DFT results

tellurium-I by PET-MAD-S 1.6+D3(BJ) (machine-learned potential) => single-crystal elastic constant C44 27.64 GPa, Poisson's ratio (Voigt–Reuss–Hill average) 0.312, longitudinal wave velocity of the polycrystalline aggregate 2.377 km/s, speed of sound (shear waves, polycrystal) 1.243 km/s, θ_D from the mean sound velocity 126.7 K; vs experimental value: C44 30.94 GPa (trigonal, single crystal, 298 K), Poisson's ratio 0.33 (hexagonal), longitudinal speed of sound 2610 m/s (hexagonal, 293 K), transverse speed of sound 1.41 km/s (polycrystal, 98% dense, ultrasonic pulse-echo), Debye temperature 153 K (low-temperature value)
ordered HgS0.75Se0.25 [P3m1, trigonal] by DFT-r2SCAN (remark: doubtful) => single-crystal elastic constant C44 11.99 GPa, Poisson's ratio (Voigt–Reuss–Hill average) 0.387, longitudinal wave velocity of the polycrystalline aggregate 3.131 km/s, speed of sound (shear waves, polycrystal) 1.343 km/s, θ_D from the mean sound velocity 150.8 K
TaVN2 [P-6m2, hexagonal] by PET-OMAD-S (machine-learned potential) => single-crystal elastic constant C44 199.1 GPa, Poisson's ratio (Voigt–Reuss–Hill average) 0.217, longitudinal wave velocity of the polycrystalline aggregate 7.300 km/s, speed of sound (shear waves, polycrystal) 4.390 km/s, θ_D from the mean sound velocity 680.5 K
Sr2ScNbO6 [P4/mmm, tetragonal] by SevenNet-0 (machine-learned potential) => single-crystal elastic constant C44 58.18 GPa, Poisson's ratio (Voigt–Reuss–Hill average) 0.274, longitudinal wave velocity of the polycrystalline aggregate 7.100 km/s, speed of sound (shear waves, polycrystal) 3.959 km/s, θ_D from the mean sound velocity 547.4 K
fcc gold by DFT-PBE => single-crystal elastic constant C44 27.95 GPa; vs experimental value: C44 42 GPa (cubic, single crystal, 296.5 K)
hafnium germanate [I41md, tetragonal] by SevenNet-l3i5 (machine-learned potential) => single-crystal elastic constant C44 106.8 GPa, Poisson's ratio (Voigt–Reuss–Hill average) 0.292, longitudinal wave velocity of the polycrystalline aggregate 6.505 km/s, speed of sound (shear waves, polycrystal) 3.524 km/s, θ_D from the mean sound velocity 521.9 K
TiBiAl2O6 [R3, rhombohedral] by CHGNet 0.3.0 (machine-learned potential) => single-crystal elastic constant C44 44.79 GPa, Poisson's ratio (Voigt–Reuss–Hill average) 0.315, longitudinal wave velocity of the polycrystalline aggregate 5.109 km/s, speed of sound (shear waves, polycrystal) 2.657 km/s, θ_D from the mean sound velocity 402.5 K
InGa2Al2As5 [R3m] by PET-MAD-S 1.6 (machine-learned potential) => single-crystal elastic constant C44 32.16 GPa, Poisson's ratio (Voigt–Reuss–Hill average) 0.258, empirically estimated Vickers hardness 5.518 GPa, longitudinal wave velocity of the polycrystalline aggregate 4.866 km/s, speed of sound (shear waves, polycrystal) 2.778 km/s, θ_D from the mean sound velocity 318.9 K
ordered Mg1.5Zn0.5SnO4 [R-3m, rhombohedral] by MACE-MPA-0 (machine-learned potential) => single-crystal elastic constant C44 55.85 GPa, Poisson's ratio (Voigt–Reuss–Hill average) 0.313, longitudinal wave velocity of the polycrystalline aggregate 6.778 km/s, speed of sound (shear waves, polycrystal) 3.533 km/s, θ_D from the mean sound velocity 518.4 K
PbZnS2 [R-3m, rhombohedral] by DFT-PBEsol => single-crystal elastic constant C44 30.71 GPa
ordered InP0.5Sb0.5 [P-4m2, tetragonal] by DFT-PBEsol (remark: doubtful) => single-crystal elastic constant C44 30.53 GPa, Poisson's ratio (Voigt–Reuss–Hill average) 0.318, empirically estimated Vickers hardness 3.306 GPa, longitudinal wave velocity of the polycrystalline aggregate 3.915 km/s, speed of sound (shear waves, polycrystal) 2.024 km/s, θ_D from the mean sound velocity 217.8 K
rutile SnO2 [P42/mnm] by MACE-MPA-0 (machine-learned potential) => single-crystal elastic constant C44 86.02 GPa, Poisson's ratio (Voigt–Reuss–Hill average) 0.290, longitudinal wave velocity of the polycrystalline aggregate 6.559 km/s, speed of sound (shear waves, polycrystal) 3.564 km/s, θ_D from the mean sound velocity 509.6 K; vs experimental value: C44 103 GPa (single crystal, ultrasonic pulse superposition), Poisson's ratio 0.294 (rutile, 298 K, Hill average from single-crystal constants, ultrasonic pulse), longitudinal speed of sound 7.02 km/s (rutile), transverse speed of sound 3.84 km/s (rutile), Debye temperature 555 K (single crystal, from elastic constants, from ultrasonic elastic constants)
EuCoPdAl9 [P-6m2, hexagonal] by SevenNet-l3i5 (machine-learned potential) => single-crystal elastic constant C44 28.68 GPa, Poisson's ratio (Voigt–Reuss–Hill average) 0.367, longitudinal wave velocity of the polycrystalline aggregate 5.225 km/s, speed of sound (shear waves, polycrystal) 2.391 km/s, θ_D from the mean sound velocity 304.8 K
ZrSn3S8 [R-3m, rhombohedral] by PET-OMAD-S (machine-learned potential) => single-crystal elastic constant C44 23.62 GPa
ScAl3O6 [R3, rhombohedral] by rigid-ion Morse (force field) => single-crystal elastic constant C44 100.2 GPa, Poisson's ratio (Voigt–Reuss–Hill average) 0.305, longitudinal wave velocity of the polycrystalline aggregate 9.975 km/s, speed of sound (shear waves, polycrystal) 5.288 km/s, θ_D from the mean sound velocity 839.2 K
Zn2NiO3 [P-3m1, trigonal], in the Mn2NiO3 lattice by PET-OMat-S (machine-learned potential) => single-crystal elastic constant C44 36.28 GPa, Poisson's ratio (Voigt–Reuss–Hill average) 0.340, longitudinal wave velocity of the polycrystalline aggregate 5.266 km/s, speed of sound (shear waves, polycrystal) 2.591 km/s, θ_D from the mean sound velocity 392.2 K
TaSiC2 [P-4m2, tetragonal] by MACE-MPA-0 (machine-learned potential) => single-crystal elastic constant C44 23.43 GPa, Poisson's ratio (Voigt–Reuss–Hill average) 0.380, longitudinal wave velocity of the polycrystalline aggregate 5.095 km/s, speed of sound (shear waves, polycrystal) 2.244 km/s, θ_D from the mean sound velocity 328.4 K
Ga8P3NAs4 [R3m, rhombohedral] by DFT-PBEsol (remark: doubtful) => single-crystal elastic constant C44 41.25 GPa, Poisson's ratio (Voigt–Reuss–Hill average) 0.252, empirically estimated Vickers hardness 7.189 GPa, longitudinal wave velocity of the polycrystalline aggregate 5.369 km/s, speed of sound (shear waves, polycrystal) 3.092 km/s, θ_D from the mean sound velocity 376.0 K
Hf2Ta3C5 [R-3m, rhombohedral] by SevenNet-l3i5 (machine-learned potential) => single-crystal elastic constant C44 187.7 GPa
ordered Ba0.5Sr0.5ZrO3 [I-42m, tetragonal] by rigid-ion Morse (force field) => single-crystal elastic constant C44 77.80 GPa, Poisson's ratio (Voigt–Reuss–Hill average) 0.244, longitudinal wave velocity of the polycrystalline aggregate 7.079 km/s, speed of sound (shear waves, polycrystal) 4.121 km/s, θ_D from the mean sound velocity 558.0 K
ThPt2Ge2 [P4/nmm] by PET-OMat-S (machine-learned potential) => single-crystal elastic constant C44 21.46 GPa, Poisson's ratio (Voigt–Reuss–Hill average) 0.422, longitudinal wave velocity of the polycrystalline aggregate 3.644 km/s, speed of sound (shear waves, polycrystal) 1.336 km/s, θ_D from the mean sound velocity 168.2 K
Be3ZnS2Se2 [P3m1] by MACE-MPA-0 (machine-learned potential) => single-crystal elastic constant C44 36.18 GPa, Poisson's ratio (Voigt–Reuss–Hill average) 0.274, longitudinal wave velocity of the polycrystalline aggregate 6.085 km/s, speed of sound (shear waves, polycrystal) 3.393 km/s, θ_D from the mean sound velocity 432.1 K
NaMo3O9 [P6/mmm] by PET-OMAD-S (machine-learned potential) => single-crystal elastic constant C44 48.23 GPa
ordered Ga2.5Al0.5N2As [P3m1, trigonal] by PET-MAD-S 1.6 (machine-learned potential) => single-crystal elastic constant C44 56.42 GPa, Poisson's ratio (Voigt–Reuss–Hill average) 0.293, empirically estimated Vickers hardness 8.849 GPa, longitudinal wave velocity of the polycrystalline aggregate 6.014 km/s, speed of sound (shear waves, polycrystal) 3.254 km/s, θ_D from the mean sound velocity 443.0 K
HfZrNbN3 [I4mm, tetragonal] by MACE-MPA-0 (machine-learned potential) => single-crystal elastic constant C44 80.75 GPa, Poisson's ratio (Voigt–Reuss–Hill average) 0.320, longitudinal wave velocity of the polycrystalline aggregate 6.726 km/s, speed of sound (shear waves, polycrystal) 3.458 km/s, θ_D from the mean sound velocity 507.8 K
CrB2 [P63/mmc] by MACE-MPA-0 (machine-learned potential) => single-crystal elastic constant C44 205.7 GPa, Poisson's ratio (Voigt–Reuss–Hill average) 0.227, longitudinal wave velocity of the polycrystalline aggregate 10.82 km/s, speed of sound (shear waves, polycrystal) 6.433 km/s, θ_D from the mean sound velocity 1068 K; vs experimental value: CrB2 (P6/mmm): Poisson's ratio 0.207 (300 K, Hill average of measured elastic constants), Debye temperature 726 K
BAs [P63/mmc] by GFN1-xTB (tight binding) => single-crystal elastic constant C44 4.29 GPa, Poisson's ratio (Voigt–Reuss–Hill average) 0.272; vs experimental value: BAs (cubic, F-43m): Poisson's ratio 0.22
B2PN [P-4m2, tetragonal] by MACE-MPA-0 (machine-learned potential) (remark: doubtful: it relaxed to a cell whose proportions differ from the given one's by over 8%) => single-crystal elastic constant C44 133.7 GPa
nickel(II) bromide [P-3m1, trigonal] by rev-vdW-DF2 => single-crystal elastic constant C44 6.46 GPa, maximum atom-resolved spin moment 1.346 μB, Poisson's ratio (Voigt–Reuss–Hill average) 0.271; vs experimental value: NiBr2 (R-3m): ordered moment 2 μB (for Ni)
rocksalt zirconium mononitride by DFT-PBE => single-crystal elastic constant C44 117.3 GPa; vs experimental value: C44 138 GPa (rock salt)
CdZn2S3 [P3m1, trigonal] by PET-OMAD-S (machine-learned potential) => single-crystal elastic constant C44 22.78 GPa, Poisson's ratio (Voigt–Reuss–Hill average) 0.329, longitudinal wave velocity of the polycrystalline aggregate 4.822 km/s, speed of sound (shear waves, polycrystal) 2.435 km/s, θ_D from the mean sound velocity 294.7 K
ordered In0.5Ga0.5Se0.5Te0.5 [P-6m2, hexagonal] by PBE+D3(BJ) (remark: doubtful) => single-crystal elastic constant C44 9.60 GPa, Poisson's ratio (Voigt–Reuss–Hill average) 0.274